First-principles data

According to r2SCAN with HSE06 band edges, a missing titanium atom in monoclinic TiBa2O4 (remark: further charges may be stable) has a no. of unpaired e⁻ (charge -4) of 0.00.
According to r2SCAN with HSE06 band edges, C on O's site in LaOS in Cmce (remark: further charges may be stable) has a no. of unpaired e⁻ (charge 0) of 2, a no. of unpaired e⁻ (charge -1) of 1 and a no. of unpaired e⁻ (charge -2) of 0.00.
At the DFT-r2SCAN level, the (11-1) facet of TiSrO3 in P21/m, monoclinic (top layer O, then 2 O, from the bulk band edges) shows an ionization potential (IP) of 6.41 eV. In experiments on TiSrO3 (cubic perovskite, Pm-3m), the ionisation energy is 7.5 eV ((001) face, photoelectron spectroscopy).
According to DFT-r2SCAN, the (210) surface of Pb2MgWO6 in Fm-3m (ending in half a plane of Pb2O2 over MgWO4) has an offset of occupied surface levels above the VB edge of 0.11 eV and an isotropic surface stress f (tensile positive) of 0.2 N/m.
At the DFT-HSE06 level, an arsenic interstitial in Ag3K3As2 in R-3m, rhombohedral shows a (+/0) charge transition level above the VBM of 0.17 eV, a (+/0) charge transition level below the CBM of 1.47 eV, a (0/−) charge transition level above the VBM of 1.09 eV and a (0/−) charge transition level below the CBM of 0.55 eV.
According to DFT-r2SCAN, the (100) facet of Ti3Ba4O10 in I4/mmm, tetragonal (top layer Ti3Ba4O10, then Ti3Ba4O10, from the bulk band edges) has an ionization potential (IP) of 4.63 eV.
At the r2SCAN+rVV10 with HSE06 band edges level, a missing molybdenum atom in MoCu2S4 in P-42m, tetragonal shows a (+/0) charge transition level above the VBM of 0.30 eV, a (+/0) charge transition level below the CBM of 1.53 eV, a (0/−) charge transition level above the VBM of 1.66 eV and a (0/−) charge transition level below the CBM of 0.17 eV.
At the DFT-r2SCAN level, the (100) facet of enargite-type Cu3SbS4 (top layer Cu2S2, then CuSbS2) shows an E_vac − EF of 5.68 eV.
According to r2SCAN+rVV10 with HSE06 band edges, F on S's site in 2H-MoS2 in P63/mmc (remark: The perfect crystal gains by a distortion that a defect or a carrier set off in another calculation, so it is probably unstable at 0 K, and these numbers are for the undistorted form) has a (+/0) charge transition level above the VBM of 0.71 eV, a (+/0) charge transition level below the CBM of 0.73 eV, a (0/−) charge transition level above the VBM of 1.34 eV and a (0/−) charge transition level below the CBM of 0.09 eV.
At the DFT-r2SCAN level, the (10-1) surface of K4Na2Si6O15 in C2/c (ending in Na over O) shows a Δz of surface Na (positive away from the slab center) of -1.06 Å.
At the DFT-r2SCAN level, the (110) facet of beta-Ca (top layer Ca, then Ca) shows an isotropic surface stress f (tensile positive) of -0.1 N/m.
According to DFT-r2SCAN, GeMoO4 in I41md, tetragonal has a heat of formation of -1.88 eV/atom.
At the r2SCAN with HSE06 band edges level, Zn vacancy in Cu2ZnSnS4 in Pmn21 (in the growth that favours it most) (remark: further charges may be stable) shows a defect formation energy ΔHD,q (q = 0, EF = EV) of 2.18 eV and a defect formation energy ΔHD,q (q = -2, EF = EV) of 2.48 eV.
According to DFT-HSE06, a randomly substituted solid solution of Ag0.75Cu0.25AlSe2 in I-42d, tetragonal has a computed band gap including spin-orbit coupling of 2.18 eV and a computed band-gap bowing of 0.47 eV.
At the r2SCAN with HSE06 band edges level, Ge on Mg's site in La2MgGeO6 in R-3 shows a (2+/0) charge transition level above the VBM of 4.32 eV, a (2+/0) charge transition level below the CBM of 1.67 eV, a (0/2−) charge transition level above the VBM of 5.55 eV and a (0/2−) charge transition level below the CBM of 0.45 eV.
According to r2SCAN+rVV10, InGeIBr4 in C2/m, monoclinic has a heat of formation of -0.66 eV/atom.